According to DFT (PBE), CoAl2Cu intermetallic [P-6m2, no. 187] has a calculated band gap of 0.00 eV.

At the DFT (PBEsol) level, NbCo2Ru intermetallic [P4/mmm, no. 123] shows a density of states within about 0.2 eV of the Fermi level of 1.033 states/eV per atom, a mean Fermi velocity of 3.310 10⁵ m/s, a shear modulus (Hill average) of 136.2 GPa, a Young's modulus (Hill average) of 350.3 GPa, an elastic constant C11 of 388.8 GPa and an elastic constant C12 of 240.4 GPa.

According to PBE+D3(BJ), TiReSe4 [P21/m] has a mean distance from the Ti site to its 8 nearest neighbours of 2.731 Å.

At the HSE06@PBE level, Si3Ge3N8 [Pm, no. 6] shows a calculated band gap of 4.58 eV.

According to Stillinger-Weber (force field), a sheet of MoSeTe (biaxial in-plane strain ε = +1%) (remark: without LO-TO splitting) has a highest zone-center phonon frequency of 379 cm⁻¹.

At the SevenNet-l3i5 (machine-learned potential) level, scandium indium nitride (Sc4InN5) [C2/m, no. 12] ((001) plane strained biaxially by +1%) shows a volume of 12.0 Å³ per atom.

According to DFT (PBEsol), Cd4Zn2S3Se3 [P3m1, no. 156] has a mean electron effective mass of 0.09 electron masses.

At the DFT (PBEsol) level, manganese zirconium titanium oxide (Mn2ZrTiO6) [R3, no. 146] shows a lowest optical phonon at the zone centre (negative if imaginary) of 149.7 cm⁻¹.

At the DFT (PBEsol) level, ScBa2Cu3O7 [Pmmm] (at 2 GPa) shows a longest distance from Cu to its first shell of neighbours of 1.927 Å and a change in volume of -1.532 %.

According to DFT (LDA), Cd2SeTe [P4/mmm, no. 123] has a density of states within about 0.2 eV of the Fermi level of 0.376 states/eV per atom and a mean Fermi velocity of 5.021 10⁵ m/s.

At the DFT (PBEsol) level, zinc-blende mercuric selenide ((111) plane strained biaxially by -2.4%) shows a volume of 28.3 Å³ per atom. In experiments on unstrained HgSe (F-43m), the volume is 28.15 Å³/atom (diffraction).

According to DFT (PBE), a sheet of indium gallium telluride (InGaTe2) has a calculated smallest direct gap of 1.457 eV.